1. Ca2Ir2AlSi (P4mm): HSE06 (remark: doubtful: it includes the strain energy of another functional's geometry) ΔH_f -0.8 eV atom⁻¹
2. MgPb3Sn2Te6 (C2/m), external pressure of 4 GPa: LDA calculated minimum vertical band gap 0.447 eV
3. Sn4TiS4Se6 (P3m1): MGGAC hole effective mass (harmonic mean over directions) 1.481 m_0
4. TiV3C4 (Pm-3m): RPA@r2SCAN mixing enthalpy with respect to Fm-3m TiC and Fm-3m VC 2.802 meV atom⁻¹
5. HfZrVN2 (R3m): PET-OMAD-S (machine-learned potential) G_VRH 102.1 GPa, Young's modulus (Voigt–Reuss–Hill average) 264.1 GPa, C11 372.3 GPa, C12 114.4 GPa, C13 143.0 GPa, C33 369.0 GPa
6. skippenite (Bi2Se2Te) (R-3m): rev-vdW-DF2 (remark: without LO-TO splitting) maximum zone-center phonon frequency (no LO-TO splitting) 163 cm-1; vs expt.: highest zone-centre phonon = 159 cm⁻¹ (rhombohedral tetradymite-type, 300 K, polarised micro-Raman)
7. CdSiPBi (I212121), +1.2% uniaxial strain along [010]: PBEsol (remark: without LO-TO splitting) maximum zone-center phonon frequency (no LO-TO splitting) 413 cm-1
8. RbKCa2P2 (P4mm): PET-OMat-S (machine-learned potential) C44 5.06 GPa, VRH Poisson's ratio 0.307, aggregate compressional wave velocity V_P 4.043 km/s, transverse sound velocity v_t of the polycrystalline aggregate 2.133 km/s, Debye characteristic temperature from elastic data 222.2 K
9. Ba2SrY (Pmmm): LDA (remark: without LO-TO splitting) maximum zone-center phonon frequency (no LO-TO splitting) 113 cm-1
10. Lu5YO9 (P3m1): HSE06 calculated minimum vertical band gap 5.605 eV
11. SrMgZn2Ge2 (P-3m1): PBEsol lowest optical-branch frequency at the BZ center (negative for an imaginary mode) 39.65 cm-1
12. SrAcGaO4 (I4mm): SevenNet-0+D3(BJ) (machine-learned potential) volume per atom 14 Å³ per atom